1. CaMg2Sb2 (space group P-3m1): BLYP mean atomic volume 30 Å^3/atom [expt.: volume = 28.51 Å³/atom (diffraction)]
2. SiS2 (space group Ibam): PBEsol mean atomic volume 24 Å^3/atom [expt.: SiS2 (I-42d): volume = 21.34 Å³/atom (diffraction)]
3. Ir3Cu (space group P4/mmm): PBEsol mean atomic volume 13 Å^3/atom
4. HfMoSe2Te2 (space group P3m1): vdW-DF3-opt2 mean atomic volume 25 Å^3/atom
5. TaWV4 (space group Cmmm): HSE12s (remark: doubtful: it relaxed to a cell whose proportions differ from the given one's by over 8%) mean atomic volume 14 Å^3/atom
6. AuGaS2 (space group Cc): PET-OMAD-S (machine-learned potential) mean atomic volume 21 Å^3/atom
7. Zr4InC2Se (space group P-6m2): SevenNet-0 (machine-learned potential) mean atomic volume 18 Å^3/atom
8. MgMnNi4Au2N2 (space group I4/mmm), -2% biaxial strain in the (100) plane: HSE06 (remark: not the ground state; doubtful) mean atomic volume 12 Å^3/atom
9. LiTaOsSi (space group F-43m): r2SCAN mean atomic volume 14 Å^3/atom
10. Rb2Na2MgZn3As4 (space group Fmm2): vdW-DF2 mean atomic volume 28 Å^3/atom
11. CaMnRhP2 (space group I-4m2): r2SCAN mean atomic volume 15 Å^3/atom
12. ordered CdSe0.5Te0.5 (space group R-3m): LDA mean atomic volume 24 Å^3/atom
13. ZnCu2GeTeSe3 (space group Cm): PET-OMat-S+D3(BJ) (machine-learned potential) mean atomic volume 23 Å^3/atom
14. CsYIn2I6 (space group R3): PET-OMat-S (machine-learned potential) mean atomic volume 51 Å^3/atom
15. PbAl2SnO6 (space group Amm2): OFR2 mean atomic volume 11 Å^3/atom
16. Ta2SiB (space group P63/mmc): SCAN mean atomic volume 14 Å^3/atom
17. V2MoZn (space group P4/nmm): PBEsol mean atomic volume 14 Å^3/atom
18. NaScIn2Cl6 (space group R3): HSE06 mean atomic volume 28 Å^3/atom
19. Te (tellurium) (space group P3121): PBEsol mean atomic volume 32 Å^3/atom [expt.: volume = 33.77 Å³/atom (diffraction)]
20. Rb2Ga2SiGe (space group P-6m2), +3% biaxial strain in the (0001) plane: SCAN mean atomic volume 31 Å^3/atom
21. LuCoH6 (space group R-3m): GAM mean atomic volume 7 Å^3/atom
22. AuNi (space group Pm-3m): vdW-DF3-opt2 mean atomic volume 14 Å^3/atom
23. BaGeF (space group R-3m): HSE12s mean atomic volume 24 Å^3/atom
24. TaIr2Cu (space group I4/mmm): PET-MAD-S 1.6 (machine-learned potential) mean atomic volume 15 Å^3/atom